{"compound": "CrIr₃", "space_group": "P6₃/mmc, hexagonal", "method": "DFT-LDA", "remark": "doubtful: it includes the strain energy of another functional's geometry", "ΔHf [eV atom⁻¹]": -0.20}
{"compound": "La₃ScZn₄ (110)", "space_group": "P4/mmm, tetragonal", "system": "t_film = 7.4 Å", "method": "r2SCAN meta-GGA", "vacuum work function [eV]": 3.22}
{"compound": "Au₂Ag (100)", "space_group": "Cmcm, orthorhombic", "system": "t_film = 10.2 Å", "method": "r2SCAN meta-GGA", "density of states within about 0.2 eV of the Fermi energy [states/eV per atom]": 0.269}
{"compound": "La₂Zr₂GeO₉", "space_group": "C2/m, monoclinic", "system": "Zr(La)× defect (14-fold site), 28-atom host supercell", "method": "r2SCAN meta-GGA", "remark": "doubtful: the result may have an error that comes from the set-up or the analysis", "avg. 1NN radial relaxation around the defect (+ outward, − inward) [angstrom]": -0.189}
{"compound": "B1 TaC", "system": "As(Ta) defect, sublattice concentration 1/27", "method": "HSE06 hybrid DFT", "density of states within about 0.4 eV of the Fermi energy [states/eV per atom]": 0.221}
{"compound": "Gd2S3-type Sc₂O₃ (100)", "system": "t_film = 5.6 Å", "method": "HSE06 hybrid DFT", "surface energy [J m-2]": 0.72}
{"compound": "Heusler TiCu₂Al", "system": "Si(Al) defect, sublattice concentration 1/8", "method": "mBEEF", "remark": "doubtful: it includes the strain energy of another functional's geometry", "energy of substitution [eV]": 0.88}
{"compound": "In₃Ga₄P₆As", "space_group": "Cm, monoclinic", "system": "v(In)× defect (site 2 of 3), 28-atom cell, μi = μi(pure element)", "method": "HSE06 hybrid DFT", "remark": "doubtful: it includes the strain energy of another functional's geometry", "ΔEf [eV]": 5.19}
{"compound": "rutile VO₂", "method": "PBEsol+DMFT", "highest long-lived on-site d-electron moment in the paramagnetic (PM) phase [Bohr magnetons]": 0.637, "instantaneous d-shell moment (maximum over sites) [Bohr magnetons]": 1.573}
{"compound": "NaTl₂CrCl₆ (11-20)", "space_group": "P-3m1, trigonal", "system": "t_film = 13.8 Å", "method": "HSE06 hybrid DFT", "magnetic moment [μB per atom]": 0.30}
{"compound": "Pd2Si", "space_group": "Fm-3m", "system": "As substituting for Si, 1 in 8", "method": "r2SCAN meta-GGA", "energy of substitution [eV]": 0.96}
{"compound": "CdHgZn₂TeSe₃", "space_group": "Pm, monoclinic", "method": "GAM", "mean atomic volume [A^3/atom]": 30.1}
{"compound": "SrTl₂O₂", "space_group": "R-3m, rhombohedral", "system": "two-dimensional structure, 1-layer-thick film", "method": "HSE06+D3", "E_vac − E_VBM [eV]": 5.62}
{"compound": "Ba2CoWO6", "space_group": "Fm-3m", "lab value": "volume 13.33 Å³/atom (diffraction)", "method": "r2SCAN meta-GGA", "mean atomic volume [A^3/atom]": 13.2}
{"compound": "Hf5Nb3In4", "space_group": "Cm", "method": "r2SCAN meta-GGA", "mass density [g/cm^3]": 10.94, "mean nearest-neighbour distance [angstrom]": 2.978, "a-axis lattice constant [angstrom]": 7.881, "length of lattice vector b [angstrom]": 8.996, "c [angstrom]": 7.250, "β (conventional cell) [°]": 105.7}
{"compound": "SrZnBiH", "space_group": "P3m1, trigonal", "method": "r2SCAN+SOC", "calculated largest energy gap near the Fermi level [eV]": 0.282, "calculated gap between the highest occupied and lowest unoccupied levels [eV]": 0.282}
{"compound": "Au3Ag2In3", "space_group": "P63/mcm", "system": "(10-11) surface, 11.0 Å film", "method": "SOGGA", "density of states within about 0.2 eV of the Fermi energy [states/eV per atom]": 0.338}
{"compound": "Pd₂Ni₆N", "system": "slab cut parallel to the (111) plane, around 8 Å in thickness, indices relative to the ordered structure's axes, outermost Ni exchanged for V", "method": "HSEsol", "calculated electronic band gap [eV]": 0.00}
{"compound": "BeCdSe₂ (100)", "space_group": "Pmn2₁, orthorhombic", "system": "t_film = 9.7 Å", "method": "DFT (PBEsol)", "E_vac − E_VBM [eV]": 5.86}
{"compound": "Na3BrI2", "space_group": "I4/mmm", "system": "(110) surface, 15.7 Å film", "method": "DFT (PBEsol)", "E_vac − E_VBM [eV]": 6.01}
{"compound": "B-Nb₂O₅", "system": "Al(Nb) defect, sublattice concentration 1/8", "method": "DFT (PBEsol)", "net magnetic moment of the simulation cell (spin only) [Bohr magnetons]": 2, "largest atomic spin magnetic moment [Bohr magnetons]": 0.744}
{"compound": "2H-SiC", "lab value": "band gap 3.2 eV (2H)", "method": "DD-RSH-CAM", "calculated largest energy gap near the Fermi level [eV]": 3.441, "calculated gap between the highest occupied and lowest unoccupied levels [eV]": 3.441}
{"compound": "Ti₂Si", "space_group": "P31m, trigonal", "system": "Hᵢ× defect, supercell size: 27 atoms, chemical potential limit: Si-rich", "method": "DFT (PBEsol)", "ΔEf [eV]": -0.62}
{"compound": "LiCrSe₂ (11-20)", "space_group": "R-3m, rhombohedral", "system": "t_film = 7.3 Å", "method": "r2SCAN+rVV10", "E_vac − E_VBM [eV]": 4.99}
{"compound": "In₂Ga₄Te₅Se", "space_group": "Cm, monoclinic", "system": "two-dimensional structure, 2 layers thick", "method": "HISS", "remark": "doubtful", "E_vac − E_VBM [eV]": 5.58}
{"compound": "InBNP", "space_group": "Cm", "system": "(010) surface, 6.0 Å film", "method": "DFT (PBEsol)", "remark": "doubtful: the cells may differ in a second way, such as a distortion that only some of them made, so their differences needn't come from the stated change", "surface energy [J m-2]": 0.10}
{"compound": "Sn3Si5Ge8", "space_group": "Pm", "system": "Al substituting for Si (site 3 of 5), 1 in 10", "method": "r2SCAN+rVV10", "energy of substitution [eV]": -0.09}
{"compound": "ScRh₂Si (100)", "space_group": "I4/mmm, tetragonal", "system": "t_film = 4.1 Å", "method": "DFT (PBEsol)", "vacuum work function [eV]": 3.81}
{"compound": "In₇Sn₅", "space_group": "Pmm2, orthorhombic", "system": "Cd(Sn) defect (next to 6 In and 6 Sn), sublattice concentration 1/15", "method": "SG4", "remark": "doubtful: it includes the strain energy of another functional's geometry", "energy of substitution [eV]": 0.20}
{"compound": "Y₂ScHf₃Ir₆", "space_group": "Immm, orthorhombic", "method": "MACE-MPA-0 (machine-learned potential)", "remark": "doubtful: it relaxed to a cell whose proportions differ from the given one's by over 8%", "incompressibility [GPa]": 164}
{"compound": "Ru3ZnSi2", "space_group": "P4/mmm", "method": "PET-MAD-S 1.6 (machine-learned potential)", "ΔHf [eV atom⁻¹]": -0.52}
{"compound": "AgAs₂", "space_group": "P2₁/c, monoclinic", "system": "Au(Ag) defect, sublattice concentration 1/8", "method": "DFT (PBEsol)", "energy of substitution [eV]": -0.02}